Computed values

- WZ GaAs: bond-order (force field) mean atomic volume 22.7 Å3/atom [experimental value: GaAs (F-43m): volume = 22.59 Å³/atom (diffraction)]
- Hf1 Se8 Zr3 (space group #12), +1.8% shear strain between [100] and [010]: DFT (PBEsol) (remark: doubtful) electronic DOS in a window of about ±0.4 eV centered on the Fermi energy 0.341 states/eV per atom